formula; symmetry; case; method; remark; volume [Å³ per atom]; measured
Fe-Ni compound FeNi4; #87; -; hybrid DFT (HSE06); doubtful; 11.3; -
AgCNS; #58; -; PET-OMat-S (machine-learned potential); -; 21.8; volume 20.16 Å³/atom (diffraction)
lanthanum tin selenide La4SnSe3; #139; -; hybrid DFT (HSE06); -; 30.1; -
titanium selenide Ti2Se; #194; -; hybrid DFT (HSE06); -; 17.2; Ti2Se (Pnnm): volume 16.46 Å³/atom (diffraction)
aluminum gallium nitride Al3GaN4; #115; -; LAK; -; 10.8; -
lanthanum indium telluride LaInTe2; #38; -; PET-OMAD-S (machine-learned potential); -; 30.5; -
La3N2S; #164; -; MACE-MPA-0 (machine-learned potential); -; 20.8; -
SnPb3C2Ge2; Pmm2; +0.8% biaxial strain in the (001) plane; hybrid DFT (HSE06); -; 24.1; -
sodium lithium antimonide Na2LiSb; #194; -; PET-MAD-S 1.6+D3(BJ) (machine-learned potential); -; 24.8; -
zinc-blende BeS; F-43m; +1% biaxial strain in the (110) plane; mBEEF; -; 14.6; -
hafnium zirconium titanium oxide HfZr2TiO8; #121; -1% biaxial strain in the (001) plane; r2SCAN+D3(BJ); -; 10.8; -
Zn4Sn3GeN8; #1; at 5 GPa; r2SCAN+D3(BJ)-ATM; -; 12.5; -